compound, space group, case, theory, remark, result, experiment
intermetallic NiCuSn4, #123, -, r2SCAN, -, density of states N(E) averaged over approximately E_F ± 0.4 eV 0.374 states/eV per atom, -
hafnium zirconium niobium nitride (HfZrNb4N2), #11, 2 + 2 superlattice, r2SCAN, -, mean Hf–neighbor distance (5 nearest neighbors) 2.277 angstrom; mean Zr–neighbor distance (5 nearest neighbors) 2.331 angstrom, -
WB4, Immm, -, PET-OMat-S (machine-learned potential), -, volume per atom 8.6 Å³/atom, WB4 (P63/mmc): volume 7.42 Å³/atom (diffraction)
TiNbCo4, Pmma, 2 + 2 superlattice, r2SCAN, doubtful, magnetization M 0.89 μ_B/atom, -